Calculated properties

Q: What does PBE give for tetragonal Hf₃O₈Zr (space group P-4m2) (ε_biax = -1% in the (001) plane)?
A: The mean electron effective mass is 1.05 electron masses.

Q: What does MACE-MPA-0 (machine-learned potential) give for VCo2Al (space group Fm-3m) (remark: without LO-TO splitting)?
A: The highest zone-center phonon frequency is 332 cm⁻¹.

Q: What does LDA give for TlAsGe2N4 (space group I-4) (at 8 GPa)?
A: The volume is 12.4 Å³ per atom.

Q: What does r2SCAN give for tetragonal MoO₆Te (space group P4/mmm) (remark: doubtful)?
A: The density of states within about 0.2 eV of the Fermi level is 0.049 states/eV per atom.

Task: estimate the PBE0@PBE result for willemite-II Si3N4 (space group I-43d).
Answer: theoretical band gap 6.21 eV
In the lab, Si3N4 (amorphous) shows a band gap of 5.0 eV (298 K).

Q: What does LDA give for trigonal GaN₂Sc (space group P3m1)?
A: The bulk modulus is 168 GPa.

Task: estimate the PBEsol result for Pb4SSe2Te (space group Cm) (+0.75% biaxial strain in the (100) plane) (remark: doubtful: the gap is so narrow that the bands may be inverted).
Answer: hole mass (harmonic mean over directions) 0.110 m_e

Q: What does MACE-MPA-0 (machine-learned potential) give for sulvanite-type copper niobium sulfide?
A: The lowest optical phonon at the zone centre (negative if imaginary) is 76.89 cm⁻¹.

Task: estimate the PBEsol result for α-magnesium antimonide (remark: doubtful: the gap is so narrow that the bands may be crossed or inverted).
Answer: theoretical band gap 0.07 eV
In experiments on it, the band gap is 0.82 eV (hexagonal).

Task: estimate the PBEsol result for a sheet of Sn3S4Se2 (+1.5% uniaxial strain in its plane, at right angles to a shortest lattice vector).
Answer: electron affinity 5.28 eV

Task: estimate the LAK result for hexagonal perovskite rubidium nickel chloride (+2% uniaxial deformation along [0001]).
Answer: largest spin moment on one atom 1.620 μB
Experimentally, unstrained RbNiCl3 (P63/mmc) has an ordered moment of 1.2 μB (for Ni, neutron diffraction).

Q: What does PET-OMat-S (machine-learned potential) give for monoclinic Mo₂N₅Ti₂Zr (space group C2/m) (ε_biax = -1% in the (001) plane)?
A: The volume is 10.3 Å³ per atom.

Q: What does GFN1-xTB (tight binding) give for Ga3AlN4 (space group Cm) (-2.4% uniaxial strain along [001])?
A: The volume is 12.6 Å³ per atom.

Task: estimate the PBE result for monoclinic AsGa₂N (space group Cm) (remark: doubtful: it includes the strain energy of another functional's geometry).
Answer: formation energy -0.18 eV per atom

Q: What does HSE06@PBE give for tetragonal Al₂AsP (space group P-4m2) (cell parameters taken from Ga₂PAs)?
A: The theoretical smallest direct gap is 2.124 eV.

Task: estimate the PET-OMat-S (machine-learned potential) result for tetragonal FeMn₆N₂Pt (space group P4/mmm).
Answer: volume 11.5 Å³ per atom

Q: What does PET-MAD-S 1.6 (machine-learned potential) give for orthorhombic Al₄CuRu (space group Cmmm)?
A: The lowest optical phonon at the zone centre (negative if imaginary) is -71.40 cm⁻¹.

Q: What does PBEsol give for orthorhombic Cd₂S₃Sr (space group Cmmm)?
A: The lattice constant a is 5.160 Å, the lattice constant b is 14.85 Å, the lattice constant c is 3.934 Å, the density is 4.502 g/cm³ and the mean distance to the nearest neighbour is 2.608 Å.

Task: estimate the rigid-ion Morse (force field) result for orthorhombic Ca₃O₄Zn (space group Imm2) (remark: doubtful: it relaxed to a cell whose proportions differ from the given one's by over 8%).
Answer: volume 15.3 Å³ per atom

Task: estimate the PBE result for hexagonal barium titanium sulfide (space group P6₃/mmc) (-0.5% uniaxial deformation along [1-100]).
Answer: volume 23.4 Å³ per atom
Experimentally, unstrained BaTiS3 (P63/mmc) has a volume of 22.92 Å³/atom (diffraction).

Q: What does r2SCAN give for a two-dimensional (2D) nanosheet of BrIOTa?
A: The electron affinity is 4.05 eV.

Task: estimate the PBEsol result for cubic cesium tin tribromide (space group Pm-3m) (ε_biax = +2.4% in the (001) plane).
Answer: mean electron effective mass 0.11 electron masses

Q: What does PBEsol give for a two-dimensional (2D) nanosheet of Ge₂SbScSe₅ (biaxially strained in plane by -3%) (remark: doubtful)?
A: The electron affinity is 4.00 eV.

Task: estimate the PBEsol result for monoclinic GePt₂Si (space group P2₁/m).
Answer: volume 15.6 Å³ per atom

Task: estimate the MACE-MPA-0 (machine-learned potential) result for orthorhombic CaO₆SnTi₂ (space group Amm2) (remark: without LO-TO splitting).
Answer: highest zone-center phonon frequency 795 cm⁻¹

Task: estimate the r2SCAN result for monoclinic O₈Si₃Zr (space group C2) (remark: doubtful: it includes the strain energy of another functional's geometry).
Answer: formation energy -3.12 eV per atom

Task: estimate the PBE result for orthorhombic Br₃Cl₃Cs₃KRb₂ (space group Cmm2) (ε_biax = +1.2% in the (010) plane).
Answer: longest distance from Rb to its first shell of neighbours 4.387 Å and strain normal to the (010) plane -1.000 %

Q: What does MEAM (force field) give for orthorhombic Co₃Fe₄Mn (space group Cmm2) (ε_biax = -0.75% in the (001) plane)?
A: The energy relative to the unstrained cell is 1.384 meV/atom and the mean in-plane stress, positive in tension is -2.606 GPa.

Q: What does PBE give for rhombohedral KO₃Pd₂ (space group R-3m) (ε_biax = -0.5% in the (0001) plane)?
A: The strain normal to the (0001) plane is 0.327 %.

Q: What does PBE give for orthorhombic P₄Ta₃V (space group Pmm2)?
A: The density of states within about 0.2 eV of the Fermi level is 0.192 states/eV per atom.

Task: estimate the PET-OMat-S (machine-learned potential) result for monoclinic C₃GeSi₃Sn (space group Pm) (ε_biax = -2.4% in the (010) plane).
Answer: energy relative to the unstrained cell 14.91 meV/atom and mean in-plane stress, positive in tension -7.474 GPa

Q: What does PBE give for tetragonal GeHf₂ (space group I4/mcm) (ε_biax = +1.5% in the (100) plane)?
A: The volume is 19.9 Å³ per atom.